formula & symmetry & case & theory & theoretical E$_{gap}$ [eV] & lab value \\
\hline
tantalum molybdenum nitride (TaMo$_5$N$_6$) & C2/m & at 2 GPa & GGA-PBEsol & 0.00 & - \\
rhombohedral Al4C3 & R-3m & +1.5% biaxial strain in the (0001) plane & HSE & 2.16 & unstrained Al4C3 (R-3m): band gap = 2.3 eV (single crystal, optical absorption) \\
Ba2SnTiO6 & Fm-3m & - & GGA-PBE & 2.67 & - \\
scandium gallium aluminum nitride (ScGa$_4$Al$_3$N$_8$) & Pm & -3% uniaxial strain along [100] & PBE0 & 4.59 & - \\